Calculated properties

## YTiIr2Al [I-4m2], neutral Ir vacancy, 25-atom cell
HSE06 results
density of states N(E) averaged over approximately E_F ± 0.4 eV: 0.570 states/eV per atom

## AlZn2Rh4Ti [#123], substitutional vanadium on the Ti site, 1 in every 4 substituted
PBEsol results
density of states N(E) averaged over approximately E_F ± 0.4 eV: 0.271 states/eV per atom

## Zn2Cd3S3Te2 [#8]
r²SCAN results
unit cell dimension a: 7.296 Å
unit-cell parameter b: 4.211 Å
c: 17.49 Å

## HfB2 [#164], S(B) defect, 1 in every 36 substituted
r2SCAN+D3(BJ)-ATM results
ΔE_sub: 5.11 eV

## Y4AsTe3 [#139], (100)-oriented surface, slab thickness = 6.0 Å
rev-vdW-DF2 results
remark: doubtful
density of states N(E) averaged over approximately E_F ± 0.2 eV: 0.507 states/eV per atom

## Fe3Se4 [R-3]
N12 results
maximum atom-resolved spin moment: 1.361 μB
experimental value: Fe3Se4 (monoclinic Cr3S4 type, C2/m): ordered moment = 2.27 μB (powder, for Fe, 4.2 K, neutron diffraction)

## GeCu2O4 [C2/c], Pb substituting for Ge, 1 in 4
r2SCAN+rVV10 results
remark: doubtful: it includes the strain energy of another functional's geometry
ΔE_sub: 2.88 eV

## Mo2Ti [#164], (11-20)-oriented surface, slab thickness = 8.8 Å
HSE06 results
remark: doubtful: it includes the strain energy of another functional's geometry
γ_surf: 2.76 J m⁻²

## Al5Ni2Co2Rh [#123], (110)-oriented surface, slab thickness = 6.1 Å
r²SCAN results
work function Φ: 4.85 eV

## GeSi7C7Sn [Cm], neutral Si vacancy (site 4 of 7), 48-atom cell
PBEsol results
density of states N(E) averaged over approximately E_F ± 0.4 eV: 0.104 states/eV per atom

## Ge2Bi2Se5 [#164]
evGW0@r2SCAN results
calculated minimum direct band gap: 0.617 eV

## HfZrMo, (100) film, about 8 Å thick, with Sc for the outermost Zr
PBEsol results
mean NN distance: 2.726 Å
out-of-plane distance between the outermost atoms: 6.716 Å
first-neighbor distance from a substitutional site to the film's host atoms: 2.857 Å

## InAg6Sb [#123], Li(Ag) defect (next to 8 Ag, 2 In and 2 Sb), 1 in every 24 substituted
MACE-MPA-0 (machine-learned potential) results
ΔE_sub: -0.76 eV

## SrRh2Sn2 [P4/nmm]
PET-OMAD-S (machine-learned potential) results
bulk modulus B_0: 99 GPa

## Y2C electride [#166], (11-20)-oriented surface, slab thickness = 10.7 Å
r²SCAN results
γ_surf: 1.38 J m⁻²

## AlPd2Pt [#140], (101)-oriented surface, slab thickness = 8.9 Å
r²SCAN results
work function Φ: 4.91 eV

## Ga2Ti3O [#213], Pb(Ga) defect, 1 in every 8 substituted
rev-vdW-DF2 results
density of states N(E) averaged over approximately E_F ± 0.4 eV: 0.459 states/eV per atom

## Sn2Sr3O7 [#63], Rb(Sr) defect (5-fold site), 1 in every 6 substituted
WC results
remark: doubtful: it includes the strain energy of another functional's geometry
ΔE_sub: 4.97 eV

## LaRb2CsF6 [#12]
HSE06 results
minimum interatomic distance: 2.328 Å

## ordered BeCl1.5I0.5 [#8], Ga(Be) defect, 1 in every 12 substituted
HSE06+D3(BJ) results
calculated largest energy gap near the Fermi level: 2.684 eV
calculated gap between the highest occupied and lowest unoccupied levels: 1.407 eV
net μ_spin per cell: 1 μB
maximum atom-resolved spin moment: 0.324 μB

## YAsTe [#62]
r²SCAN results
cell volume per atom: 25.7 A^3/atom

## Al3RhS6 [#148], (11-20)-oriented surface, slab thickness = 9.0 Å
HSE06 results
ionization energy: 7.04 eV

## AgTi4C3 [#194], Cu(Ag) defect, with 25% copper
PBEsol results
density of states N(E) averaged over approximately E_F ± 0.4 eV: 0.464 states/eV per atom

## AgNO3 [#18], (001)-oriented surface, slab thickness = 5.1 Å
r2SCAN+SOC results
γ_surf: 0.24 J m⁻²